First-principles data

tetragonal Hf$_4$N$_5$ (space group I4/m, no. 87) by DFT (r2SCAN) → cell volume per atom 12.6 Å3/atom
monoclinic LiInGe$_2$Se$_4$ (space group C2/m, no. 12) by r2SCAN+rVV10 → cell volume per atom 22.1 Å3/atom
monoclinic tin monoxide (space group C2/c, no. 15) by optB86b-vdW → cell volume per atom 21.2 Å3/atom; vs experiment: SnO (P4/nmm): volume = 17.48 Å³/atom (diffraction)
hexagonal Li$_2$SrMg$_3$ (space group P6/mmm, no. 191) by DFT (r2SCAN) → cell volume per atom 27.1 Å3/atom